According to PBEsol, AgNCO [R3m] (using the NaNCO cell parameters) (remark: without LO-TO splitting) has a top zone-centre optical mode of 2193 cm-1.
According to HSE06@PBE, cubic CsCdCl₃ [Pm3̄m] has a calculated minimum direct band gap of 3.735 eV. Measurements on CsCdCl3 (P63/mmc) find an optical gap of 4.75 eV (optical absorption).
At the AM05 level, Fe₄MnNi₂ [R3̄m] shows an electronic DOS in a window of about ±0.2 eV centered on the Fermi energy of 1.557 states/eV per atom, a spin polarization P close to the Fermi level of -29.36 % and a maximum spin magnetic moment on a single atom of 2.557 μB.
At the PBEsol+D3 level, SnSSe [P3m1] (-0.8% biaxial strain parallel to (0001)) shows a calculated minimum direct band gap of 0.710 eV.
According to r²SCAN+rVV10, ReSTe [P-6m2] (at 6 GPa) has a total magnetic moment per atom of 0.13 μB/atom.
According to PBE, TaWN2 [Pmm2] has a density of 15.32 g/cm3, a mean distance to the closest neighbouring atom of 2.217 Å, a lattice parameter a of 2.893 Å, a b-axis length of 2.916 Å, a cell length c of 5.048 Å and a mean distance d_avg of the 6 nearest atoms from the W site of 2.216 Å.
At the PBEsol level, ZrTiSiGe [Pmm2] (+3% uniaxial deformation along [100]) shows a lattice parameter a of 3.881 Å, a b-axis length of 3.785 Å, a cell length c of 4.528 Å, a density of 5.988 g/cm3, a mean distance to the closest neighbouring atom of 2.710 Å and a shortest Ge–neighbor distance in the first coordination shell of 2.710 Å.
According to PBEsol, CSi₂O₆ [C222] has a volume per atom of 11.6 Å3/atom.
According to PBE, InGaAlSb₃ [P3m1] (remark: without LO-TO splitting) has a top zone-centre optical mode of 303 cm-1.
At the TPSS level, Ag₂AuIn₃Sn₂ [Pm] (using the Ag₂CuIn₃Sn₂ cell parameters) shows a calculated bandgap of 0.00 eV.
At the CHGNet 0.3.0 (machine-learned potential) level, Al₃PAs₂ [Imm2] (P = 1.5 GPa) (remark: without LO-TO splitting) shows a top zone-centre optical mode of 319 cm-1.
According to PBE, Cr₂WMoN₄ [P3m1] (biaxially strained by -3% in the (0001) plane, cell otherwise fixed) has an electronic DOS in a window of about ±0.2 eV centered on the Fermi energy of 0.509 states/eV per atom, an E(ε) − E(0) of 45.27 meV atom⁻¹ and an average in-plane normal stress (+ tensile, − compressive) of -27.86 GPa.